At the RPA@r2SCAN level, Ta2RuNi (P4/mmm) shows a ΔH<sub>f</sub> of -0.20 eV per atom.

At the vdW-DF3-opt1 level, tetragonal Ti<sub>3</sub>InSi<sub>2</sub> (titanium indium silicide) (P4/mmm) (remark: doubtful: it includes the strain energy of another functional's geometry) shows a ΔH<sub>f</sub> of -0.42 eV per atom.

According to GAM, AlGa3P2N2 (I4/mmm) has a ΔH<sub>f</sub> of 0.58 eV per atom.

At the HSE level, Ge2SnTe3S (Cm) shows a ΔH<sub>f</sub> of -0.09 eV per atom.

According to r2SCAN+SOC, monoclinic C<sub>5</sub>Si<sub>3</sub> (Cm) has a ΔH<sub>f</sub> of 0.07 eV per atom.

At the HSE level, orthorhombic Hg<sub>3</sub>MgSeTe<sub>3</sub> (Amm2) (remark: doubtful: it includes the strain energy of another functional's geometry) shows a ΔH<sub>f</sub> of -0.46 eV per atom.

At the HSE level, PdAlTe4 (C2/m) shows a ΔH<sub>f</sub> of -0.36 eV per atom.

At the SCAN level, orthorhombic antimony selenide (Pnma) (remark: doubtful: it includes the strain energy of another functional's geometry) shows a ΔH<sub>f</sub> of -0.24 eV per atom. When it is measured, the formation enthalpy is -127.9 kJ/mol (powder, 298.15 K, direct-synthesis block calorimetry).

At the r²SCAN level, rhombohedral Sr<sub>2</sub>PtZn intermetallic (R3m) shows a ΔH<sub>f</sub> of -0.65 eV per atom.

At the vdW-DF3-opt1 level, tetragonal Cs<sub>2</sub>NaNbSe<sub>4</sub> (cesium sodium niobium selenide) (I-42m) shows a ΔH<sub>f</sub> of -1.11 eV per atom.

At the rev-vdW-DF2 level, monoclinic TeSePtS<sub>6</sub> (Cm) shows a ΔH<sub>f</sub> of -0.13 eV per atom.

At the mBEEF level, Cs2PdS2 (Immm) shows a ΔH<sub>f</sub> of -1.03 eV per atom.

At the HSE level, trigonal Cd<sub>9</sub>InSb<sub>2</sub> (cadmium indium antimonide) (P-3m1) shows a ΔH<sub>f</sub> of 0.04 eV per atom.

According to DFT-LDA, tetragonal Na<sub>2</sub>PH (I4mm) has a ΔH<sub>f</sub> of -0.37 eV per atom.

At the PBEsol+D3(BJ) level, trigonal Be<sub>4</sub>Hg<sub>2</sub>S<sub>3</sub>Se<sub>3</sub> (P3m1) (remark: doubtful: it includes the strain energy of another functional's geometry) shows a ΔH<sub>f</sub> of -0.61 eV per atom.

At the PET-OMAD-S (machine-learned potential) level, tetragonal Ta<sub>4</sub>TiW<sub>5</sub> intermetallic (P4/mmm) shows a ΔH<sub>f</sub> of -0.04 eV per atom.

At the SCAN level, hexagonal YTaB<sub>4</sub> (yttrium tantalum boride) (P6/mmm) shows a ΔH<sub>f</sub> of -0.74 eV per atom.

At the LAK level, trigonal Mg<sub>2</sub>Cd<sub>2</sub>SSe<sub>3</sub> (P3m1) shows a ΔH<sub>f</sub> of -1.16 eV per atom.

At the r²SCAN level, monoclinic Ca<sub>4</sub>PCl<sub>5</sub> (C2/m) shows a ΔH<sub>f</sub> of -2.44 eV per atom.

According to MS2, tetragonal NaLi<sub>2</sub>VO<sub>4</sub> (sodium lithium vanadium oxide) (I-42m) has a ΔH<sub>f</sub> of -2.39 eV per atom.

At the r2SCAN-L level, Sr2CaLaIr (P4/mmm) shows a ΔH<sub>f</sub> of -0.27 eV per atom.

According to r²SCAN, monoclinic GaAl<sub>3</sub>As<sub>2</sub>Sb<sub>2</sub> (C2) has a ΔH<sub>f</sub> of -0.40 eV per atom.

According to r²SCAN, tetragonal ZrHfPt intermetallic (P4/nmm) has a ΔH<sub>f</sub> of -0.79 eV per atom.

At the r²SCAN level, CuCdZn5Se7 (R3m) shows a ΔH<sub>f</sub> of -0.71 eV per atom.